Simulation summary

cubic perovskite RbVF3; PBEsol; a-axis length 4.148 angstrom [experimental value: a = 4.182 Å (diffraction)]
ordered Si0.5Sn0.5 [Cm]; PBEsol; a-axis length 7.312 angstrom; lattice parameter b 4.224 angstrom; lattice constant c 17.58 angstrom
MnHgSe2 [Cm], Cu substituting for Mn, 1 in 8; PBE; a-axis length 7.362 angstrom; lattice parameter b 4.243 angstrom; lattice constant c 7.379 angstrom; average nearest-neighbor distance at the 4-coordinate dopant site 2.464 angstrom; relative change in mean atomic volume -1.504 %
Bi3Sb3SeTe8 [P1]; PBE+D3(BJ); a-axis length 4.297 angstrom; lattice parameter b 10.34 angstrom; lattice constant c 11.37 angstrom
InMnO3 [P63/mmc]; PBEsol (remark: not the ground state); a-axis length 3.356 angstrom; lattice constant c 11.74 angstrom
ordered Sn0.5Si0.5C [P3m1], P dopant on a Si site (site 1 of 2), on 1 of 8 sublattice sites; PBEsol; a-axis length 3.320 angstrom; lattice constant c 10.89 angstrom; average nearest-neighbor distance at the 4-coordinate dopant site 1.916 angstrom; relative change in mean atomic volume -0.545 %
InLiO [P4/mmm], Cd substituting for In, under -1.5% of biaxial strain in the (001) plane (on the ordered crystal's own axes), 1 in 8; PBEsol; a-axis length 2.938 angstrom; lattice constant c 4.482 angstrom; average nearest-neighbor distance at the 2-coordinate dopant site 2.359 angstrom; relative change in mean atomic volume 0.222 %
GeSi2 [Cm]; PBEsol; a-axis length 20.26 angstrom; lattice parameter b 3.902 angstrom; lattice constant c 6.757 angstrom
Ta3WN4 [P-6m2], O substituting for N (next to 3 Ta and 3 W), 25% O; PBE; a-axis length 2.922 angstrom; lattice constant c 12.78 angstrom; relative change in mean atomic volume 9.402 %
GaIn2NAs2 [I-4m2]; PBE; a-axis length 4.005 angstrom; lattice constant c 16.92 angstrom; density 5.667 g/cm^3; average nearest-neighbor distance ⟨dNN⟩ 2.375 angstrom; separation of the closest pair of atoms 2.286 angstrom
ordered Hf0.5Zr0.5N [Pmma], Pb dopant on a Hf site, 25% Pb doping; r2SCAN; a-axis length 5.535 angstrom; lattice parameter b 3.225 angstrom; lattice constant c 5.585 angstrom; average nearest-neighbor distance at the 6-coordinate dopant site 2.515 angstrom; relative change in mean atomic volume 5.738 %
GaAlAs2 [P3m1], Mg substituting for Al (site 2 of 2), 1 in 8; PBEsol; a-axis length 4.004 angstrom; lattice constant c 13.25 angstrom; average nearest-neighbor distance at the 4-coordinate dopant site 2.538 angstrom; relative change in mean atomic volume 0.845 %
PdPtTe2Se2 [P3m1], S dopant on a Se site (next to 3 Pt), 12.5% S doping; PBEsol; a-axis length 3.899 angstrom; lattice constant c 9.770 angstrom; average nearest-neighbor distance at the 3-coordinate dopant site 2.475 angstrom; relative change in mean atomic volume -0.837 %
BaNaCuO2 [C2/c]; PBE (remark: doubtful); a-axis length 8.724 angstrom; angle β between the conventional lattice vectors a and c 128.5 degrees
Mg2VBr6 [P-31m], Cd dopant on a Mg site, on 1 of 6 sublattice sites; PBEsol; a-axis length 6.579 angstrom; lattice constant c 5.946 angstrom; average nearest-neighbor distance at the 6-coordinate dopant site 2.740 angstrom; relative change in mean atomic volume 1.235 %
ZrTiSe4, sheet; PBE; a-axis length 3.663 angstrom; lattice parameter b 6.356 angstrom; average nearest-neighbor distance ⟨dNN⟩ 2.607 angstrom; vertical distance between the top and bottom atoms 3.202 angstrom; average distance from Se to its 3 nearest neighbors 2.638 angstrom
gallium-I; PBE; a-axis length 4.587 angstrom; lattice parameter b 7.782 angstrom; lattice constant c 4.604 angstrom; density 5.636 g/cm^3; average nearest-neighbor distance ⟨dNN⟩ 2.545 angstrom; separation of the closest pair of atoms 2.545 angstrom [experimental value: a = 4.511, b = 7.645, c = 4.517 Å (diffraction, on the paper's own axes), density 5.91 g/cm³ (alpha (A11))]
Ta2NbCN2 [Amm2], Zr substituting for Ta, 8.33% Zr; PBEsol; a-axis length 2.917 angstrom; lattice parameter b 9.177 angstrom; lattice constant c 5.183 angstrom; average nearest-neighbor distance at the 6-coordinate dopant site 2.222 angstrom; relative change in mean atomic volume 0.848 %
cubic aluminum phosphide; PBEsol; a-axis length 5.477 angstrom [experimental value: a = 5.451 Å (cubic)]
Pt3Se4Te2 [C2/m]; PBE; a-axis length 20.15 angstrom; lattice parameter b 3.880 angstrom; lattice constant c 5.472 angstrom; density 8.976 g/cm^3; average nearest-neighbor distance ⟨dNN⟩ 2.573 angstrom; angle β between the conventional lattice vectors a and c 90.37 degrees
ZrSiTe (zirconium silicon telluride) [P4/nmm], P dopant on a Te site, on 1 of 16 sublattice sites; PBE+D3(BJ); a-axis length 3.722 angstrom; lattice constant c 8.747 angstrom; average nearest-neighbor distance at the 4-coordinate dopant site 2.646 angstrom; relative change in mean atomic volume -2.307 %
RuCo3Si8 [Cmmm]; PBEsol; a-axis length 7.577 angstrom; lattice parameter b 10.94 angstrom; lattice constant c 3.782 angstrom; density 5.322 g/cm^3; average nearest-neighbor distance ⟨dNN⟩ 2.305 angstrom; average distance from Co to its 8 nearest neighbors 2.310 angstrom
CaBe2Ge2 [P4/nmm]; PBE; a-axis length 4.041 angstrom; lattice constant c 9.891 angstrom [experimental value: a = 4.02, c = 9.92 Å (diffraction)]
periclase (magnesium oxide), F dopant on an O site, 25% F doping; r2SCAN; a-axis length 4.364 angstrom; average nearest-neighbor distance at the 6-coordinate dopant site 2.182 angstrom; relative change in mean atomic volume 12.57 %